Simulation summary

| crystal | space group | case | experimental value | functional | remark | result |
|---|---|---|---|---|---|---|
| mullite-type Bi$_{2}$Al$_{4}$O$_{9}$ | - | F at the O position (FO) (site 4 of 4), substitution level 1/18 | - | DFT-PBEsol | - | unit-cell edge length a 7.675 Å; cell length b 8.154 Å; c-axis lattice parameter 5.739 Å; ⟨d$_{NN}$⟩ (dopant site, 2-fold coordination) 1.868 Å; per-atom volume change ΔV/V$_{0}$ 0.338 % |
| Ti$_{3}$VC$_{2}$N$_{2}$ | R3m | - | - | DFT-PBEsol | - | unit-cell edge length a 2.979 Å; c-axis lattice parameter 29.11 Å |
| Hf$_{4}$CN$_{3}$ | C2/m | Zr at the Hf position (ZrHf) (next to 1 C and 5 N), with 12.5% zirconium | - | DFT (r2SCAN) | - | unit-cell edge length a 10.68 Å; cell length b 3.219 Å; c-axis lattice parameter 5.576 Å; ⟨d$_{NN}$⟩ (dopant site, 6-fold coordination) 2.305 Å; per-atom volume change ΔV/V$_{0}$ 0.646 % |
| ordered Ta$_{0.5}$Nb$_{0.5}$C | P$\bar{6}$ | - | - | DFT (r2SCAN) | doubtful: the cell's symmetry or starting geometry may have kept it from a lower structure | unit-cell edge length a 5.299 Å; c-axis lattice parameter 6.011 Å |
| RuCoSi$_{4}$ | C2/m | - | - | DFT-PBEsol | - | unit-cell edge length a 12.41 Å; cell length b 3.732 Å; c-axis lattice parameter 6.975 Å; density ρ 5.620 g cm⁻³; mean distance to the closest neighbouring atom 2.296 Å; cell angle beta (conventional cell) 95.05 deg |
| TiTaC$_{2}$ | R$\bar{3}$m | Cl at the C position (ClC), substitution level 1/14 | - | DFT (r2SCAN) | - | unit-cell edge length a 3.156 Å; c-axis lattice parameter 15.43 Å; ⟨d$_{NN}$⟩ (dopant site, 6-fold coordination) 2.466 Å; per-atom volume change ΔV/V$_{0}$ 3.802 % |
| β-Sb$_{2}$Te$_{3}$ | - | - | - | DFT-PBEsol | doubtful: the k-mesh, or the interpolation on it, may be too coarse | unit-cell edge length a 7.561 Å; cell length b 21.94 Å; c-axis lattice parameter 4.447 Å |
| TlSe-type TlInSe$_{2}$ | - | - | a = 8.075 Å, density = 7.18 g/cm³ (tetragonal, single crystal, 293 K) | DFT-PBE | - | unit-cell edge length a 8.275 Å; c-axis lattice parameter 6.970 Å; density ρ 6.640 g cm⁻³; mean distance to the closest neighbouring atom 2.859 Å; In–neighbour distance averaged over the 4 closest atoms 2.651 Å |
| L11 PtPd | - | Pb at the Pt position (PbPt), substitution level 1/16 | - | DFT-PBE | - | unit-cell edge length a 2.807 Å; c-axis lattice parameter 13.75 Å; ⟨d$_{NN}$⟩ (dopant site, 12-fold coordination) 2.845 Å; per-atom volume change ΔV/V$_{0}$ 1.564 % |
| Ti$_{2}$CN | R$\bar{3}$m | vanadium at the Ti position, substitution level 1/14 | - | DFT-PBE | - | unit-cell edge length a 3.023 Å; c-axis lattice parameter 14.87 Å; ⟨d$_{NN}$⟩ (dopant site, 6-fold coordination) 2.125 Å; per-atom volume change ΔV/V$_{0}$ -0.730 % |
| V$_{5}$Si$_{3}$ | P6$_{3}$/mcm | W at the vanadium position ($\mathrm{W_{V}}$) (8-fold site), substitution level 1/20 | - | DFT-PBE | - | unit-cell edge length a 7.129 Å; c-axis lattice parameter 4.864 Å; ⟨d$_{NN}$⟩ (dopant site, 8-fold coordination) 2.529 Å; per-atom volume change ΔV/V$_{0}$ 0.977 % |
| TiPtS$_{2}$Se$_{2}$ | P$\bar{3}$m1 | - | - | rev-vdW-DF2 | - | unit-cell edge length a 3.552 Å; c-axis lattice parameter 10.99 Å |